Calculated properties

Compound	Symmetry	Case	expt.	Theory	Remark	Volume [Å³ per atom]
orthorhombic GeSb2STe3	Imm2	-	-	PBE	-	31.3
tetragonal InBP2	P-4m2	-	-	PBEsol	-	17.5
rhombohedral ordered MgSn0.5Si0.5O3	R3	biaxially strained by +1.5% in the (10-10) plane	-	rigid-ion Morse (force field)	-	10.5
cubic Laves phase LaAl2	Fd-3m	-	-	LDA	-	21.3
rhombohedral AlNi	R-3m	biaxially strained by +1.5% in the (0001) plane	unstrained AlNi (Pm-3m): volume = 11.96 Å³/atom (diffraction)	PBEsol	-	12.5
orthorhombic AlB3N4	Imm2	-	-	GFN1-xTB (tight binding)	doubtful: it relaxed to a cell whose proportions differ from the given one's by over 8%	11.5
WMoGeSi3	Amm2	-0.5% biaxial strain in the (100) plane	-	PET-OMat-S (machine-learned potential)	-	13.9
α-quartz SiO2	P3121	-	volume = 12.56 Å³/atom (298 K, diffraction)	non-SCC DFTB (tight binding)	-	12.3
stannite HgCu2SiTe4	-	biaxially strained by -3.6% in the (001) plane	-	r2SCAN	-	27.2
Fe4Co3Pt	P4/mmm	-2% biaxial strain in the (100) plane	-	PET-OMat-S (machine-learned potential)	-	12.1
hexagonal InScMgC	P-6m2	-	-	SevenNet-l3i5 (machine-learned potential)	-	18.9
CoPt	Pm-3m	-	CoPt (P4/mmm): volume = 13.34 Å³/atom (diffraction)	LAK	-	14.5
orthorhombic ordered Ti0.5Zr0.5Se2	Imma	-	Ti0.5Zr0.5Se2 (P2/m): volume = 23.13 Å³/atom (diffraction)	PBE	-	24.7
h-BN	P63/mmc	-	volume = 9.04 Å³/atom (diffraction)	LDA	-	8.7
rhombohedral AlBiO3	-	at a pressure of 2.5 GPa	-	PBEsol	-	10.8
tetragonal Al2BiLaO6	I-42m	uniaxial [100] strain of +1.5%	-	PBEsol	-	10.8